Simulation summary

According to PBEsol, AgAlSeS in I2$_1$2$_1$2$_1$ (remark: without LO-TO splitting) has a highest-frequency Γ mode without LO–TO splitting of 420 cm-1.
According to MACE-MPA-0 (machine-learned potential), K$_2$TaAsO$_6$ in Fm$\bar{3}$m (remark: without LO-TO splitting) has a highest-frequency Γ mode without LO–TO splitting of 786 cm-1.
At the r2SCAN level, La$_2$GeSiO$_7$ in Cm (in the In$_2$GeSiO$_7$ lattice) (remark: without LO-TO splitting) shows a highest-frequency Γ mode without LO–TO splitting of 1053 cm-1.
At the SevenNet-l3i5 (machine-learned potential) level, Ga$_2$AlAsSb$_2$ in P3m1 (under biaxial strain of +1% in the (0001) plane) (remark: without LO-TO splitting) shows a highest-frequency Γ mode without LO–TO splitting of 311 cm-1.
According to EAM (force field), CoPtNi$_6$ in P4/mmm (remark: without LO-TO splitting) has a highest-frequency Γ mode without LO–TO splitting of 308 cm-1.
According to PBE, ScAlGa$_2$N$_4$ in R3m (under biaxial strain of +0.8% in the (0001) plane) (remark: without LO-TO splitting) has a highest-frequency Γ mode without LO–TO splitting of 678 cm-1.
At the PET-MAD-S 1.6 (machine-learned potential) level, NiSi$_2$ in Fm$\bar{3}$m (under uniaxial strain of +1.5% in the [001] direction) (remark: without LO-TO splitting) shows a highest-frequency Γ mode without LO–TO splitting of 335 cm-1.
According to PBE, TiN in Fm-3m (on the lattice of ZrN) (remark: without LO-TO splitting) has a highest-frequency Γ mode without LO–TO splitting of 238 cm-1.
According to PBE, TiPt in Pm-3m (on the lattice of TiFe) (remark: without LO-TO splitting) has a highest-frequency Γ mode without LO–TO splitting of 263 cm-1.
At the RPBE level, NiAs-type NiS (under biaxial strain of +2% in the (0001) plane) (remark: without LO-TO splitting) shows a highest-frequency Γ mode without LO–TO splitting of 279 cm-1. When unstrained NiS (R3m) is measured, the highest zone-centre phonon is 370 cm⁻¹ (Raman).
At the PET-MAD-S 1.6+D3(BJ) (machine-learned potential) level, MoAsBr in R3m (at p = 2 GPa) (remark: without LO-TO splitting) shows a highest-frequency Γ mode without LO–TO splitting of 322 cm-1.
According to r2SCAN+D3(BJ), SrCa$_2$F$_6$ in I4/mmm (under biaxial strain of +2% in the (001) plane) (remark: without LO-TO splitting) has a highest-frequency Γ mode without LO–TO splitting of 404 cm-1.
According to SevenNet-l3i5 (machine-learned potential), InAlSe$_3$ in P6$_3$/mmc (remark: without LO-TO splitting) has a highest-frequency Γ mode without LO–TO splitting of 327 cm-1.
According to MACE-MPA-0 (machine-learned potential), PbSc$_2$B$_2$Se$_7$ in R32 (remark: without LO-TO splitting) has a highest-frequency Γ mode without LO–TO splitting of 653 cm-1.
According to PET-MAD-S 1.6 (machine-learned potential), Tl$_2$TeCl$_6$ in Fm$\bar{3}$m (under uniaxial strain of +1% in the [001] direction) (remark: without LO-TO splitting) has a highest-frequency Γ mode without LO–TO splitting of 302 cm-1.
At the PBEsol level, hexagonal WSi2 in P6222 (-1% biaxial strain in the (11-20) plane) (remark: without LO-TO splitting) shows a highest-frequency Γ mode without LO–TO splitting of 435 cm-1. Experiment gives WSi2 (I4/mmm) a highest zone-centre phonon of 450 cm⁻¹ (film, Raman scattering).